First-principles data

Hf2GaC (space group R3m), at 8 GPa / HSE06 hybrid DFT / volume: 15.6 Å3/atom
Co<sub>5</sub>NiIn<sub>6</sub> (space group Cmmm, orthorhombic) / GGA-PBEsol / volume: 14.6 Å3/atom
TaIr (space group Cmcm, orthorhombic) / HSE06 hybrid DFT / K<sub>0</sub>: 285 GPa
KIrAu<sub>3</sub>C<sub>6</sub>N<sub>6</sub> (space group P312, trigonal) / r2SCAN meta-GGA / heat of formation: 0.18 eV atom⁻¹
Sc4SnTe3 (space group Pm-3m), on the lattice of Sc4GeTe3 / GGA-PBEsol / mean NN distance: 2.861 Å / mean bond length between the Sn site and its 6 nearest neighbours: 2.861 Å
CBrN (space group R3m, rhombohedral) / r2SCAN+D3(BJ) / elastic tensor component C<sub>13</sub>: 1.17 GPa / elastic tensor component C<sub>33</sub>: 83.36 GPa / elastic tensor component C<sub>44</sub>: 2.49 GPa / VRH Poisson's ratio: 0.271
ZrNiSi3 (space group Cmmm) / PET-OMat-S (machine-learned potential) / K<sub>0</sub>: 145 GPa
KB<sub>2</sub>SbO<sub>6</sub> (space group R-3, rhombohedral) / SevenNet-0 (machine-learned potential) / min. optical phonon freq. at Γ (imag. as negative): 104.2 cm^-1
C<sub>2</sub>H<sub>2</sub>N<sub>2</sub>O (space group Pnma, orthorhombic), under 4 GPa / r2SCAN+D3(BJ)-ATM / volume: 9.1 Å3/atom
VMn2GaO6 (space group R3), +0.8% biaxial strain in the (0001) plane / GGA-PBEsol / magnetic moment per atom: 1.00 μB/atom
Rb<sub>2</sub>AsGeH (space group P2<sub>1</sub>/m, monoclinic) / PET-MAD-S 1.6 (machine-learned potential) (remark: without LO-TO splitting) / highest Γ-point phonon frequency: 1620 cm^-1
V<sub>4</sub>TiC<sub>5</sub> (space group R-3m, rhombohedral), (0001) in-plane biaxial strain of +1% / PET-OMAD-S (machine-learned potential) / volume: 9.0 Å3/atom
Sc<sub>2</sub>MnAgC (space group P4/mmm, tetragonal) / r2SCAN meta-GGA / reflectivity R(λ = 589 nm): 38.65 % / n at 589 nm: 2.586 / optical constant k at λ = 589 nm: 2.000 / n at 193 nm: 1.546 / optical constant k at λ = 193 nm: 1.877
Li<sub>2</sub>CaMgCl<sub>6</sub> (space group R3, rhombohedral) / GGA-PBEsol / cell parameter a: 6.427 Å / unit cell dimension c: 17.67 Å / density: 2.294 g/cc / mean NN distance: 2.495 Å
Zn<sub>2</sub>SSe (space group Cm, monoclinic), ordering with Cm symmetry, 44% of pairs unlike / AM05 (remark: doubtful: it includes the strain energy of another functional's geometry) / heat of formation: -0.69 eV atom⁻¹
rubidium indium molybdate (RbInMo<sub>2</sub>O<sub>8</sub>) (space group P-3m1, trigonal) / PET-MAD-S 1.6 (machine-learned potential) / volume: 18.8 Å3/atom [expt.: volume = 18.62 Å³/atom (diffraction)]
SrMnSb<sub>2</sub> (space group P4/nmm, tetragonal), (001) in-plane biaxial strain of +0.75% / r2SCAN meta-GGA / highest spin magnetic moment among all atomic sites: 4.274 Bohr magnetons / E<sub>strain</sub>: 0.975 meV atom⁻¹ / direction-averaged in-plane stress σ<sub>ip</sub> (positive for tension): 0.739 GPa [expt.: unstrained SrMnSb2 (orthorhombic Pnma): ordered moment = 4 μB (single crystal, for Mn, 80 K, single-crystal neutron diffraction)]
BeHg<sub>6</sub>Te<sub>7</sub> (space group R3, rhombohedral) / PET-OMAD-S (machine-learned potential) / elastic tensor component C<sub>44</sub>: 12.63 GPa / VRH Poisson's ratio: 0.345 / aggregate compressional wave velocity V<sub>P</sub>: 2.826 km/s / transverse elastic wave velocity in the polycrystal: 1.375 km/s / Debye temperature from elastic constants: 144.3 K
ThSi2-type uranium disilicide / PET-OMat-S (machine-learned potential) (remark: without LO-TO splitting) / highest Γ-point phonon frequency: 485 cm^-1
CoPSe (space group P213) / GGA-PBEsol / calculated band-gap energy: 0.81 eV
B2 PdAl (space group Pm-3m) / GGA-PBEsol / volume: 14.1 Å3/atom
Nb<sub>5</sub>Pb (space group Cmmm, orthorhombic) / BEEF-vdW / electronic DOS in a window of about ±0.2 eV centered on the Fermi energy: 0.877 states/eV per atom
CaK<sub>2</sub>Se<sub>2</sub> (space group P-3m1, trigonal) / HSE06 hybrid DFT / volume: 31.9 Å3/atom
TiIr2 (space group Pnma) / r2SCAN meta-GGA / transverse elastic wave velocity in the polycrystal: 2.987 km/s / Debye temperature from elastic constants: 405.9 K